First-principles data

Crystal; Symmetry; System; Method; Remark; Result; experimental value
Co1 Cu1 S2; -; thin film exposing the (11-20) face, approximately 12 Å thick, indexed in the ordered unit cell, with Ni on the outermost Co sites; r2SCAN; -; electron work function 5.40 eV; -
Ba1 Rh2 Zn2; I4/mmm, tetragonal; -; PET-OMat-S (machine-learned potential); -; ΔEf -0.26 eV/atom; -
BaOsF6; R-3m; (11-20) surface, 3.8 Å film; HISS; -; EA 3.75 eV; -
(110) Au1 Mg1 Pd1 Zn1 surface; F-43m, cubic; 6.6 Å thick film; r²SCAN+SOC; -; surface energy per unit area 1.07 J m⁻²; -
(10-10) In1 Sc1 Zr1 surface; P6_3/mmc, hexagonal; 13.0 Å thick film; PET-OMat-S (machine-learned potential); -; surface energy per unit area 1.27 J m⁻²; -
La3NiAl5; P31m; -; PBEsol+DMFT; -; "highest long-lived on-site d-electron moment in the paramagnetic (PM) phase 0.046 Bohr magnetons; largest instantaneous d-shell magnetic moment 1.023 Bohr magnetons"; -
Ruddlesden-Popper Ba2ZrO4; -; carbon on the oxygen site (CO) (next to 2 Zr), on 1 of 20 sublattice sites; HSE06; -; substitutional energy 8.98 eV; -
(100) Bi2 Ca2 Cd1 surface; Cmc2_1, orthorhombic; 9.5 Å thick film; LDA; -; EA 3.90 eV; -
Ba2 Fe1 O6 W1; Fm-3m, cubic; -; MS1; -; "DOS within ~0.4 eV of EF 0.263 states/eV per atom; spin polarization near EF -99.84 %; largest on-site spin moment 3.802 Bohr magnetons"; Ba2 Fe1 O6 W1 (I4/m): ordered moment 3.49 μB (for Fe, 10 K, neutron powder diffraction)
Co1 Ni1 P4 W2; P-3m1, trigonal; -; revTPSS; -; DOS within ~0.4 eV of EF 0.321 states/eV per atom; -
AgSnInSe3; Cmcm; (110) surface, 11.3 Å film; HISS; doubtful: it includes the strain energy of another functional's geometry; surface energy per unit area 0.31 J m⁻²; -
(100) Ba1 Ga2 Ge1 In1 surface; C2, monoclinic; 4.8 Å thick film; r2SCAN; -; electron work function 3.76 eV; -
Mg8 Y1 Zn4; I4/mmm, tetragonal; copper on the magnesium site (CuMg) (14-fold site), on 1 of 32 sublattice sites; r2SCAN; doubtful; substitutional energy 0.38 eV; -
Cd1 Nb2 O6; C2/m, monoclinic; -; MACE-MPA-0 (machine-learned potential); -; K0 99 GPa; -
(010) Pd5 Rh1 surface; Cmmm, orthorhombic; 5.8 Å thick film; HSE06; -; electron work function 4.92 eV; -
Mg3N2; P63/mmc; S substituting for N (5-fold site), 1 in 28; HSE06; -; "computed widest band gap in the vicinity of the Fermi level 2.226 eV; computed highest occupied to lowest unoccupied eigenvalue gap 0.000 eV"; undoped Mg3N2 (anti-bixbyite, Ia-3): band gap 2.8 eV
W7Cr6; R-3m; (10-11) surface, 12.4 Å film; HSE06; -; computed band gap 0.00 eV; -
CaRhAsF; P4/nmm; neutral Ca vacancy, 32-atom cell; r2SCAN; -; "mean outward relaxation of the nearest neighbours around the defect 0.221 angstrom; maximum host-atom displacement 0.222 angstrom"; -
gamma-Ba4Ta2O9; P6_3/m, hexagonal; -; r2SCAN; -; "computed widest band gap in the vicinity of the Fermi level 4.592 eV; computed highest occupied to lowest unoccupied eigenvalue gap 4.592 eV"; -
Au2 Gd2 Sn1; P4/mbm, tetragonal; -; PBEsol+SOC; -; magnetization M 2.81 Bohr magnetons per atom; -
Ba2SrSi3O9; R-3m; -; r2SCAN; -; mean atomic volume 11.5 Å3/atom; -
Au2 Hf1 Zn1; Fm-3m, cubic; -; r2SCAN; -; ΔEf -0.46 eV/atom; -
Cu2 Ni1; P-3m1, trigonal; -; LDA; doubtful: it includes the strain energy of another functional's geometry; ΔEf 0.01 eV/atom; -
Mn1 Ta1 Ti1; I4mm, tetragonal; -; PBEsol; -; ΔEf -0.19 eV/atom; -
Ca1 Ge2 Ir2; I4/mmm, tetragonal; -; r2SCAN; -; "a 4.160 angstrom; unit-cell parameter c 10.36 angstrom"; -
Cd5 S4 Se1; I-4, tetragonal; -; HSE06; -; computed band gap 1.95 eV; -
(100) Mg2 P4 Si1 Sn1 surface; I-4, tetragonal; 8.7 Å thick film; MACE-MPA-0 (machine-learned potential); -; surface energy per unit area 0.96 J m⁻²; -
zircon LuVO4; -; tellurium on the vanadium site (Te_V), on 1 of 8 sublattice sites; r²SCAN0; -; "computed widest band gap in the vicinity of the Fermi level 2.877 eV; computed highest occupied to lowest unoccupied eigenvalue gap 2.812 eV; total spin moment ms of the cell 1 Bohr magnetons; largest on-site spin moment 0.172 Bohr magnetons"; undoped LuVO4 (I41/amd): band gap 3.8 eV (single crystal)
β-ZrSi; -; hafnium on the zirconium site (HfZr), on 1 of 12 sublattice sites; r2SCAN; -; "a 3.764 angstrom; b 9.932 angstrom; unit-cell parameter c 3.757 angstrom; average bond length at the dopant site (7 nearest neighbors) 2.781 angstrom; volumetric strain based on volume per atom -0.356 %"; -
Zn7S5SeTe; R3m; -; r2SCAN; -; "a 3.911 angstrom; unit-cell parameter c 67.31 angstrom"; -
Hf2 N4 Nb1 Zr1; P4/mmm, tetragonal; neutral niobium-on-hafnium antisite (NbHf), periodic cell with 32 atoms; r2SCAN; -; DOS within ~0.4 eV of EF 0.366 states/eV per atom; -
In4PAsSb2; P-4m2; Ge substituting for Sb, 1 in 8; r2SCAN; -; computed highest occupied to lowest unoccupied eigenvalue gap 0.000 eV; -